compound & symmetry & system & functional & remark & result & expt. \\
\hline
InBNAs & P3m1 & - & PET-OMat-S (machine-learned potential) & without LO-TO splitting & maximum zone-center phonon frequency (no LO-TO splitting) 876 cm⁻¹ & - \\
2H-PbI$_2$ & P$\bar{3}$m1 & -3% isotropic strain within the (0001) plane & rev-vdW-DF2 & - & average volume per atom 41.0 Å3/atom & unstrained PbI2 (P-3m1): volume = 41.79 Å³/atom (diffraction) \\
gamma-InSe & - & +2.25% strain along the [11$\bar{2}$0] axis, no transverse cell relaxation & PBE+D3(BJ) & - & E$_{strain}$ 2.843 meV/atom; uniaxial stress (tension positive) 1.353 GPa & - \\
TaNbSe$_5$ & Pm & - & r2SCAN & - & formation enthalpy -0.50 eV/atom & - \\
W$_2$STe$_3$ & P3m1 & - & GW (G0W0@PBE) & - & calculated E$_g$ 0.81 eV & - \\
GaAlN2 & P4/mmm & +0.8% biaxial strain in the (001) plane & PBEsol & - & unit-cell parameter a 2.951 Å; cell length c 4.114 Å; crystal density 5.782 g/cc; mean nearest-neighbour (NN) spacing 2.057 Å; smallest first-neighbour distance of nitrogen 2.057 Å; maximum distance from N to its first-shell neighbors 2.086 Å & - \\
Li$_3$In$_2$ & R$\bar{3}$m & - & PBE & - & formation enthalpy -0.31 eV/atom & formation enthalpy = -130.5 kJ/mol (298 K, solution calorimetry in liquid tin) \\
TiNiSi$_2$ & P4/mmm & -1.5% isotropic strain within the (001) plane & r2SCAN & - & calculated E$_g$ 0.00 eV & - \\